{"formula": "Al2GaN4Sc", "sg": "Pm", "xc": "PBE", "Debye temperature (elastic) [K]": 663.1}
{"formula": "Al2NiRh", "sg": "P4/mmm", "xc": "PBE", "Debye temperature (elastic) [K]": 475.2}
{"formula": "BaN3Sn", "sg": "Pm-3m", "xc": "MACE-MPA-0 (machine-learned potential)", "Debye temperature (elastic) [K]": 264.3}
{"formula": "AlGaInP3", "sg": "Imm2", "xc": "GFN1-xTB (tight binding)", "Debye temperature (elastic) [K]": 353.3}
{"formula": "Si-III", "xc": "PBE", "remark": "doubtful", "Debye temperature (elastic) [K]": 629.2, "expt.": "Debye temperature = 517 K (polycrystal, calorimetric, low-temperature heat capacity)"}
{"formula": "F6Na2V", "sg": "P-31m", "xc": "PET-OMat-S (machine-learned potential)", "Debye temperature (elastic) [K]": 387.8}
{"formula": "AlCu", "sg": "R-3m", "xc": "r2SCAN", "Debye temperature (elastic) [K]": 417.4}
{"formula": "HfO4Si", "sg": "Cmmm", "xc": "PBEsol", "Debye temperature (elastic) [K]": 661.7}
{"formula": "BaNa2S2", "sg": "P-3m1", "xc": "PBE", "Debye temperature (elastic) [K]": 286.9}
{"formula": "AsN", "sg": "Cmc21", "xc": "LDA", "Debye temperature (elastic) [K]": 398.7}
{"formula": "cubic perovskite CrO3Sr", "xc": "r2SCAN+rVV10", "Debye temperature (elastic) [K]": 662.5}
{"formula": "In3GaNAs3", "sg": "Pm", "xc": "PBE", "remark": "doubtful", "Debye temperature (elastic) [K]": 268.1}
{"formula": "L12 FePd3", "sg": "Pm-3m", "xc": "PBE", "Debye temperature (elastic) [K]": 345.5}
{"formula": "Ge3C", "sg": "R3m", "xc": "GFN1-xTB (tight binding)", "Debye temperature (elastic) [K]": 300.3}
{"formula": "Ga3Al3AsP5", "sg": "P1", "xc": "PET-OMat-S (machine-learned potential)", "Debye temperature (elastic) [K]": 443.9}
{"formula": "ordered Na0.6Li0.4Cl", "sg": "C2/m", "xc": "PBE", "Debye temperature (elastic) [K]": 324.4}
{"formula": "hcp Ir", "sg": "P63/mmc", "xc": "r2SCAN", "Debye temperature (elastic) [K]": 362.8, "expt.": "Ir (cubic, Fm-3m): Debye temperature = 420 K"}
{"formula": "ordered AlP0.75Sb0.25", "sg": "Amm2", "xc": "GFN1-xTB (tight binding)", "Debye temperature (elastic) [K]": 386.2}
{"formula": "GeSi11", "sg": "Pmm2", "xc": "MACE-MPA-0 (machine-learned potential)", "Debye temperature (elastic) [K]": 523.6}
{"formula": "ZnBeSeTe", "sg": "P3m1", "xc": "r2SCAN", "Debye temperature (elastic) [K]": 306.5}
{"formula": "GeSi5", "sg": "P3m1", "xc": "LDA", "Debye temperature (elastic) [K]": 566.7}
{"formula": "Al2O3", "sg": "R3m", "xc": "rigid-ion Morse (force field)", "Debye temperature (elastic) [K]": 800.5, "expt.": "Al2O3 (phase not stated): Debye temperature = 1032 K (298 K)"}
{"formula": "FeN3Th2", "sg": "Immm", "xc": "MACE-MPA-0 (machine-learned potential)", "Debye temperature (elastic) [K]": 377.8}
{"formula": "AsIn5NP3", "sg": "Imm2", "xc": "GFN1-xTB (tight binding)", "Debye temperature (elastic) [K]": 234.9}
{"formula": "HfO2", "sg": "Pca21", "xc": "MACE-MPA-0 (machine-learned potential)", "Debye temperature (elastic) [K]": 470.7, "expt.": "HfO2 (P21/c): Debye temperature = 484 K (polycrystal, from elastic constants, from sonic-resonance elastic moduli)"}
{"formula": "Al4As3Sb", "sg": "Amm2", "xc": "PET-OMat-S (machine-learned potential)", "Debye temperature (elastic) [K]": 347.5}
{"formula": "ZrAs", "sg": "Fm-3m", "xc": "PET-OMat-S (machine-learned potential)", "Debye temperature (elastic) [K]": 312.2}
{"formula": "MgSe3Zn2", "sg": "P3m1", "xc": "PBEsol", "Debye temperature (elastic) [K]": 256.3}
{"formula": "Co", "sg": "Fd-3m", "xc": "MEAM (force field)", "Debye temperature (elastic) [K]": 473.7, "expt.": "Co (α): Debye temperature = 445 K"}
{"formula": "ordered AlP0.875As0.125", "sg": "Cm", "xc": "MACE-MPA-0+D3(BJ) (machine-learned potential)", "Debye temperature (elastic) [K]": 496.9}
{"formula": "Al2AsP", "sg": "P-4m2", "xc": "r2SCAN", "Debye temperature (elastic) [K]": 471.1}
{"formula": "CdMg3S3Se", "sg": "P3m1", "xc": "PBEsol", "Debye temperature (elastic) [K]": 271.4}